Compound; Space group; Case; experiment; Functional; Remark; Volume [Å³/atom]
orthorhombic osmium diboride; Pmmn, orthorhombic; -2% biaxial strain in the (001) plane; unstrained OsB2 (Pmmn): volume = 9.18 Å³/atom (diffraction); r2SCAN meta-GGA; -; 9
InAlAsP; P-4m2, tetragonal; -; -; DFT (PBEsol); -; 24
KAlSbH; R3m, rhombohedral; -1% biaxial strain in the (0001) plane; -; DFT (PBEsol); -; 25
Bi2O2Se (bismuth oxyselenide); I4/mmm, tetragonal; -0.5% uniaxial strain along [100]; unstrained Bi2O2Se (I4/mmm): volume = 18.49 Å³/atom (diffraction); r2SCAN meta-GGA; -; 19
Lu2S2Te; Immm, orthorhombic; -; -; r2SCAN meta-GGA; -; 28
Cs2NaAsBrCl5; I4mm, tetragonal; -; -; r2SCAN-L; -; 29
MgPb2S3; P3m1, trigonal; -; -; HSE06 hybrid DFT; -; 30
CaMn2As2; P-3m1; +3% biaxial strain in the (0001) plane; -; DFT (PBEsol); not the ground state; 19
NaZn2GaO4; I-42m; +2% biaxial strain in the (110) plane; -; r2SCAN meta-GGA; -; 12
Rb2Li2TeSe; Imma, orthorhombic; -; -; PBEsol+D3(BJ); -; 27
TiMo3S6Te2; P3m1, trigonal; -; -; rVV10; -; 21
BaZrO3 (barium zirconium oxide); I4/mcm, tetragonal; -3% biaxial strain in the (001) plane; unstrained BaZrO3 (Pm-3m): volume = 14.73 Å³/atom (diffraction); DFT (PBEsol); -; 14
Ag4Al; Immm, orthorhombic; -; -; DFT (PBEsol); -; 16
Sr2Ag; Pnnm, orthorhombic; -; -; vdW-DF-C09; -; 40
Ta2C (ditantalum carbide); P-31m, trigonal; -; Ta2C (P-3m1): volume = 13.77 Å³/atom (293 K, diffraction); PET-OMat-S (machine-learned potential); -; 14
InGa4P2As3; R3m, rhombohedral; +2.4% biaxial strain in the (0001) plane; -; MACE-MPA-0 (machine-learned potential); -; 25